Calculated properties

A-type Sc2O3 by HSEsol => computed smallest direct gap 5.634 eV [expt.: Sc2O3 (Ia-3): band gap = 6.3 eV]
Y3VO7 (space group C2221) by PBE+U => volume 13.0 Å³/atom
trigonal In3AlN4 (space group P3m1, #156) by HSEsol => computed smallest direct gap 1.213 eV
orthorhombic Pb2ZrTiO6 (space group Pmm2, #25) by GGA-PBEsol (remark: doubtful) => hole mass (harmonic mean over directions) 0.519 m_e
cubic Mg4N (space group Pm-3m, #221) by GGA-PBEsol (remark: without LO-TO splitting) => highest zone-center phonon 403 cm-1
HfWCSi (space group R3m), +1.6% biaxial strain in the (0001) plane, other dimensions held by WC => computed band gap 0.00 eV
Ge3Si3N8 (space group R3), +1% biaxial strain in the (10-10) plane by GGA-PBEsol => electron effective mass 0.34 m_e
L10 TaIr by r²SCAN => density of states within about 0.2 eV of the Fermi level 0.696 states/eV per atom, mean Fermi velocity 6.631 10⁵ m/s
trigonal HfTe2 (space group P-3m1, #164), ε_biax = +2% in the (0001) plane by r2SCAN+rVV10 => energy relative to the unstrained cell 6.717 meV/atom, mean in-plane stress, positive in tension 1.739 GPa
rhombohedral SrBi2TiO6 (space group R32, #155) by SevenNet-l3i5 (machine-learned potential) => formation energy -1.90 eV/atom
monoclinic Hf4Ti3N7 (space group C2/m, #12), uniaxial strain ε = +2% along [010] by LDA => density of states within about 0.4 eV of the Fermi level 0.388 states/eV per atom
TaWN2 (space group P-6) by GGA-PBEsol => density of states within about 0.4 eV of the Fermi level 0.472 states/eV per atom
low quartz (SiO2), uniaxial strain ε = -1% along [11-20] by GGA-PBEsol => volume 12.8 Å³/atom [expt.: unstrained SiO2 (P3221): volume = 12.57 Å³/atom (diffraction)]
Mg4HfSiO8 (space group C2/m) by MACE-MPA-0 (machine-learned potential) (remark: without LO-TO splitting) => highest zone-center phonon 700 cm-1
tetragonal Zn2HgTe3 (space group I-4m2, #119) by Stillinger-Weber (force field) => volume 30.1 Å³/atom
Ba3SrZr2Sn2O12 (space group I4mm) by GGA-PBEsol => lattice constant a 5.868 Å, lattice constant c 16.46 Å, density 6.513 g/cm³, mean distance to the nearest neighbour 2.223 Å